{"formula": "KMnBiCl6", "sg": "P312", "xc": "TASK", "largest on-site spin moment [μB]": 4.619}
{"formula": "CuHg2AlTe4", "sg": "Pmn21", "xc": "PBEsol0", "reflectivity at 589 nm [%]": 30.29, "RI at 589 nm": 3.431, "imaginary refractive index (589 nm)": 0.230, "RI at 193 nm": 2.252, "imaginary refractive index (193 nm)": 2.093}
{"formula": "AgTe2O5", "sg": "C2/c", "case": "+1.6% biaxial strain in the (001) plane", "xc": "rev-vdW-DF2", "average volume per atom [A^3/atom]": 15.4}
{"formula": "MnPtTe", "sg": "R3m", "case": "-1% uniaxial strain along [1-100]", "xc": "r²SCAN", "cell parameter along the c axis [Å]": 10.98, "ρ_calc [g/cm^3]": 9.984, "avg. NN distance rNN [Å]": 2.719, "minimum first-shell coordination distance d_min of Pt [Å]": 2.719, "distance from platinum to the furthest atom in its first coordination sphere [Å]": 2.747}
{"formula": "GeO2", "sg": "C2/m", "xc": "HSE", "average volume per atom [A^3/atom]": 21.9, "measured": "GeO2 (P42/mnm): volume 9.20 Å³/atom (diffraction)"}
{"formula": "TiReTe4", "sg": "P-3m1", "xc": "rev-vdW-DF2", "average volume per atom [A^3/atom]": 26.4}
{"formula": "RbHgBr3", "sg": "Pm-3m", "xc": "r²SCAN", "average volume per atom [A^3/atom]": 34.7}
{"formula": "C10H14MgN4O8", "sg": "P-1", "xc": "r2SCAN+rVV10", "remark": "doubtful", "hole effective mass (harmonic mean over directions) [m0]": 8.599}